Calculated properties

hybrid DFT (HSE06) predicts that SrSnP [P4/nmm] has a theoretical band gap of 0.00 eV. As measured, it has a band gap of 0 eV (a metal, no gap).